DFT (PBEsol) run on SrHfO3 in Cmcm, +2% uniaxial strain along [100] finished: volume per atom = 21 Å^3/atom
DFT (PBEsol) run on Ba2ZnB2O6 in R-3m finished: volume per atom = 12 Å^3/atom; vs expt.: Ba2ZnB2O6 (Pca21): volume = 15.12 Å³/atom (diffraction)